{"compound": "NiNbS4", "space_group": "No. 187", "system": "ε_biax = +2.4% in the (0001) plane", "method": "r²SCAN+rVV10", "calculated band gap [eV]": 0.00}
{"compound": "BAs (boron arsenide)", "space_group": "No. 42", "method": "rev-vdW-DF2", "volume [Å³ per atom]": 19.1, "experimental value": "BAs (F-43m): volume 13.63 Å³/atom (diffraction)"}
{"compound": "SrHfBi2Sb4", "space_group": "No. 123", "method": "PBEsol", "volume [Å³ per atom]": 27.2}
{"compound": "t-hafnia", "system": "pressurized to 9 GPa", "method": "PET-OMat-S+D3(BJ) (machine-learned potential)", "volume [Å³ per atom]": 10.6, "experimental value": "HfO2 (P21/c) at ambient pressure: volume 11.53 Å³/atom (diffraction)"}
{"compound": "ordered Ge0.125Si0.875", "space_group": "No. 38", "method": "PBE0", "calculated smallest direct gap [eV]": 2.077}
{"compound": "Mo4Se4TeS3", "space_group": "No. 8", "system": "uniaxial strain ∥ [100]: +3%", "method": "LDA", "calculated band gap [eV]": 0.68}
{"compound": "simple cubic antimony", "method": "PBE", "bulk modulus [GPa]": 56, "experimental value": "Sb (R-3m): bulk modulus 38.3 GPa (measurement temperature between 1 and 300 K)"}
{"compound": "cubic SrTiO3", "space_group": "Pm-3m", "system": "-3% uniaxial strain along [001]", "method": "LDA", "remark": "without LO-TO splitting", "highest zone-center phonon [cm⁻¹]": 635, "experimental value": "unstrained SrTiO3 (cubic perovskite, Pm-3m): highest zone-centre phonon 544 cm⁻¹ (single crystal, 300 K, infrared ellipsometry)"}
{"compound": "Ga3Al3As5Sb", "space_group": "No. 8", "system": "ε_biax = -1% in the (001) plane", "method": "PBE+D3(BJ)", "calculated band gap [eV]": 0.55}
{"compound": "HfSiO4 (hafnium orthosilicate)", "space_group": "No. 65", "system": "ε_biax = +2.4% in the (001) plane, all other strains zero", "method": "r2SCAN", "calculated band gap [eV]": 2.23, "experimental value": "unstrained HfSiO4 (amorphous): band gap 6.0 eV"}
{"compound": "Y4Sb2S3", "space_group": "P-43m", "method": "LDA", "formation energy [eV per atom]": -1.14}
{"compound": "Ir3Ge7-type molybdenum antimonide", "system": "uniaxial strain ∥ [111]: +0.5%", "method": "PBEsol", "volume [Å³ per atom]": 21.8}
{"compound": "β-silicon nitride", "space_group": "No. 176", "system": "relaxed from P63", "method": "SevenNet-l3i5 (machine-learned potential)", "volume [Å³ per atom]": 10.6, "experimental value": "volume 10.39 Å³/atom (150 K, diffraction)"}
{"compound": "AgCuIn2Se2S2", "space_group": "No. 81", "system": "ε_biax = +0.8% in the (100) plane", "method": "PBE", "lattice constant c [Å]": 11.83, "density [g/cm³]": 5.108, "mean distance to the nearest neighbour [Å]": 2.462, "shortest distance from Se to its first shell of neighbours [Å]": 2.482, "longest distance from Se to its first shell of neighbours [Å]": 2.649, "strain normal to the (100) plane [%]": -1.136}
{"compound": "ordered Hf0.25Zr0.75O2", "space_group": "No. 47", "method": "PBEsol", "formation energy [eV per atom]": -3.48}
{"compound": "Mg2GeSiO6", "space_group": "No. 9", "method": "LDA", "hole mass (harmonic mean over directions) [m_e]": 3.621}
{"compound": "Mg5S2Se3", "space_group": "I-4m2", "method": "PBE", "remark": "doubtful", "hole mass (harmonic mean over directions) [m_e]": 0.612}
{"compound": "Cd5S2SeTe2", "space_group": "No. 160", "system": "uniaxial ε_[0001] = -2.25%, ε⊥ = 0", "method": "PBEsol", "lowest optical phonon at the zone centre (negative if imaginary) [cm⁻¹]": 18.90}
{"compound": "Ru7Ni", "space_group": "No. 123", "method": "GFN1-xTB (tight binding)", "remark": "doubtful: it relaxed to a cell whose proportions differ from the given one's by over 8%", "volume [Å³ per atom]": 14.6}
{"compound": "Sn4GeS3Te2", "space_group": "R3m", "method": "HSE03", "remark": "doubtful: the gap is so narrow that the bands may be crossed or inverted", "calculated band gap [eV]": 0.05}
{"compound": "La2NiSiO6", "space_group": "No. 123", "method": "PBE", "remark": "not the ground state", "magnetic moment [μB per atom]": 0.06}
{"compound": "Ba2CaTi3O9", "space_group": "P4/mmm", "system": "+1% biaxial strain in the (001) plane", "method": "rigid-ion Morse (force field)", "energy relative to the unstrained cell [meV/atom]": 1.832, "mean in-plane stress, positive in tension [GPa]": 2.315}
{"compound": "Ba2SnPbO6", "space_group": "No. 123", "method": "TPSS", "remark": "doubtful", "density of states within about 0.2 eV of the Fermi level [states/eV per atom]": 0.040}
{"compound": "Mg2CdZnO4", "space_group": "P3m1", "system": "+2% biaxial strain in the (11-20) plane", "method": "GW (G0W0@PBE)", "calculated band gap [eV]": 1.95}
{"compound": "Ge3Si3N8", "space_group": "P-6", "system": "+1.6% biaxial strain in the (0001) plane", "method": "PBEsol", "volume [Å³ per atom]": 11.7}
{"compound": "SrBaRu2O6", "space_group": "No. 225", "system": "ε_biax = -4.5% in the (001) plane, all other strains zero", "method": "PBE", "spin polarisation near the Fermi level [%]": 7.50, "energy relative to the unstrained cell [meV/atom]": 75.57, "mean in-plane stress, positive in tension [GPa]": -20.50}
{"compound": "CoTiO2Br2", "system": "sheet", "method": "PBEsol", "mean distance to the nearest neighbour [Å]": 2.124, "height between the outermost atoms [Å]": 5.383, "lattice constant a [Å]": 3.394, "lattice constant b [Å]": 3.756, "mean distance from the Co site to its 6 nearest neighbours [Å]": 2.234}
{"compound": "MoN (molybdenum mononitride)", "space_group": "No. 216", "method": "r2SCAN", "density of states within about 0.2 eV of the Fermi level [states/eV per atom]": 1.013, "mean Fermi velocity [10⁵ m/s]": 3.987}
{"compound": "SnMoS4", "space_group": "No. 187", "system": "ε_biax = -1% in the (0001) plane", "method": "PBE+D3(BJ)", "remark": "doubtful: the gap is so narrow that the bands may be crossed or inverted", "calculated smallest direct gap [eV]": 1.236}
{"compound": "ScInYGaN4", "space_group": "No. 10", "system": "uniaxial strain ∥ [100]: -1.6%", "method": "PBEsol", "lattice constant a [Å]": 5.554, "lattice constant b [Å]": 3.220, "lattice constant c [Å]": 5.666, "density [g/cm³]": 6.504, "mean distance to the nearest neighbour [Å]": 2.212, "shortest distance from In to its first shell of neighbours [Å]": 2.225}
{"compound": "ordered Cd0.5Zn0.5Se", "space_group": "No. 156", "system": "pressurized to 4 GPa", "method": "r2SCAN", "calculated band gap [eV]": 1.38, "experimental value": "Cd0.5Zn0.5Se (alloy, F-43m) at ambient pressure: band gap 2.1 eV (experimental value quoted from Adachi's 2009 compilation)"}
{"compound": "AgCl (silver(I) chloride)", "space_group": "No. 221", "method": "PBE+D2", "calculated band gap [eV]": 0.58, "experimental value": "AgCl (face-centred cubic, Fm-3m): band gap 3.3 eV"}